Computed values

- orthorhombic ZnCu2GeTe4 in Aem2: SevenNet-l3i5 (machine-learned potential) bulk elastic modulus 45 GPa
- monoclinic Bi2Sr2O2Se3 in C2/m: HSE06 hybrid DFT mean atomic volume 25 Å³ per atom; vs observed: Bi2Sr2O2Se3 (P21/c): volume 24.33 Å³/atom (295 K, diffraction)
- cubic TaP (tantalum phosphide) in Fm-3m: r2SCAN meta-GGA density 10.97 g/cm³, average distance from each atom to its closest neighbor 2.522 Å, lattice constant a 5.044 Å, mean distance between the phosphorus site and the 6 closest atoms 2.522 Å; vs observed: TaP (NbAs type, I41md): density 10.9 g/cm³
- cubic InAt in Fm-3m: DFT (PBEsol) C44 2.92 GPa, Poisson's ratio (Voigt–Reuss–Hill average) 0.312, polycrystalline longitudinal elastic wave velocity vl 2.075 km/s, S-wave velocity of the polycrystalline material 1.084 km/s, ΘD (elastic) 104.8 K
- orthorhombic CSe2 (carbon diselenide) in Cmce: rVV10 heat of formation 0.7 eV per atom
- cubic Pu (plutonium) in Fm-3m: r2SCAN meta-GGA (remark: not the ground state) DOS near EF (about ±0.2 eV) 4.055 states/eV per atom, Fermi velocity averaged over the Fermi surface 1.813 10⁵ m/s, spin polarization near the Fermi level 77.71 %, largest single-site spin moment (m_max) 5.616 Bohr magnetons
- triclinic Cu2MgSiSSe3 in P1, P1 configuration, 50% heteroatomic pairs: r2SCAN meta-GGA mean atomic volume 21 Å³ per atom
- tetragonal TiPt5P (titanium platinum phosphide) in P4/mmm, ε_biax = +1% in the (001) plane: PET-OMat-S (machine-learned potential) E_strain 2.841 meV atom⁻¹, average in-plane stress (tensile positive) 2.881 GPa
- tetragonal GaInZnCu4Mn in P4/mmm: PBEsol+DMFT largest lasting magnetic moment of any d shell in the paramagnetic regime 3.277 Bohr magnetons, largest equal-time local magnetic moment of any d shell 3.461 Bohr magnetons
- trigonal Sn2WS2Se4 in P3m1, at p = 3 GPa: r²SCAN+rVV10 R(589 nm) 25.25 %, n(589 nm) 2.931, extinction coefficient at 589 nm 0.481, n(193 nm) 2.302, extinction coefficient at 193 nm 2.409
- monoclinic MgSn2O3 (magnesium tin oxide) in C2/m, ε_biax = -3% in the (001) plane: HSE06+D3 longest Mg–neighbour distance in the first coordination sphere 1.998 Å, strain along the (001) plane normal 0.375 %
- rhombohedral MgVBr6 (magnesium vanadium bromide) in R-3, ε_biax = +3% in the (0001) plane: PBEsol+DMFT largest lasting magnetic moment of any d shell in the paramagnetic regime 1.217 Bohr magnetons, largest equal-time local magnetic moment of any d shell 1.884 Bohr magnetons, quasi-particle mass in units of the bare band mass 2.397
- rhombohedral NaAg2AlCl6 (sodium silver aluminum chloride) in R3: DD-PBE0 calculated smallest direct gap 5.275 eV
- cubic Mn6FeGaO2 (manganese iron gallium oxide) in Fm-3m: LDA+U magnetization M 2.7 μB per atom
- cubic barium plumbate: r2SCAN meta-GGA DOS near EF (about ±0.2 eV) 0.233 states/eV per atom
- monoclinic Ni4Ti4GeSi3 in Pm, +1% [100] uniaxial strain: DFT-LDA DOS near EF (about ±0.4 eV) 0.534 states/eV per atom
- trigonal Cu-Al compound Cu2Al3 in P-3m1, +1.6% [1-100] uniaxial strain: r2SCAN meta-GGA lattice constant a 4.140 Å, lattice parameter c 4.984 Å, density 4.726 g/cm³, average distance from each atom to its closest neighbor 2.456 Å, shortest Al–neighbor distance in the first coordination shell 2.444 Å, longest Al–neighbour distance in the first coordination sphere 3.005 Å; vs observed: unstrained Cu2Al3 (τ3, P-3m1): a = 4.106, c = 5.094 Å
- rhombohedral Mn2S3 (manganese(III) sulfide) in R-3c, at p = 1.5 GPa: DFT (PBEsol) volumetric change -1.498 %
- tetragonal InAg2BS4 in I-4: optPBE-vdW electron effective mass 0.17 m0
- orthorhombic Ta-W-Co compound Ta6W5Co in Immm: HISS mean atomic volume 16 Å³ per atom
- C10H10Br4 in P21/c, at 2 GPa: MACE-MPA-0+D3(BJ) (machine-learned potential) lowest optical-branch frequency at the BZ center (negative for an imaginary mode) 26.79 cm^-1
- triclinic C10H14O4Pt in P-1: HSE06+D3 calculated energy gap 3.6 eV
- tetragonal Mn-Au compound MnAu in P4/mmm, in the MnPd lattice: HSE06 hybrid DFT magnetization M 0.0 μB per atom
- tetragonal Sc4Sb2PSe in P4/mmm: DFT (PBEsol) DOS near EF (about ±0.2 eV) 0.276 states/eV per atom
- monoclinic InGa2AlSb4 (indium gallium aluminum antimonide) in C2: DFT-LDA mean atomic volume 29 Å³ per atom
- cubic Ca2NdRuO6 (calcium neodymium ruthenium oxide) in Fm-3m: r2SCAN meta-GGA (remark: doubtful: the cell isn't fully relaxed) calculated energy gap 0.0 eV
- orthorhombic TbPtC2 (terbium platinum carbide) in Amm2, -2% [100] uniaxial strain: mBEEF DOS near EF (about ±0.2 eV) 0.774 states/eV per atom, Fermi velocity averaged over the Fermi surface 1.356 10⁵ m/s, spin polarization near the Fermi level -77.93 %, largest single-site spin moment (m_max) 5.617 Bohr magnetons
- tetragonal BaAg2AlTe4 (barium silver aluminum telluride) in I-42m: r2SCAN meta-GGA density 5.774 g/cm³, average distance from each atom to its closest neighbor 2.793 Å, lattice constant a 7.646 Å, lattice parameter c 8.761 Å, mean distance between the tellurium site and the 3 closest atoms 2.771 Å
- hexagonal Mg-Pd-Ga-Al compound Mg3PdGa2Al3 in P-62m: PET-MAD-S 1.6 (machine-learned potential) heat of formation -0.3 eV per atom
- orthorhombic Hf3GaN2 (hafnium gallium nitride) in Immm: HSE06 hybrid DFT calculated energy gap 0.0 eV
- NaVF3 in Imma: DFT-LDA (remark: doubtful: it includes the strain energy of another functional's geometry) heat of formation -2.7 eV per atom
- trigonal Zn3Ti9CN2 in P-3m1: MACE-MPA-0 (machine-learned potential) heat of formation -0.8 eV per atom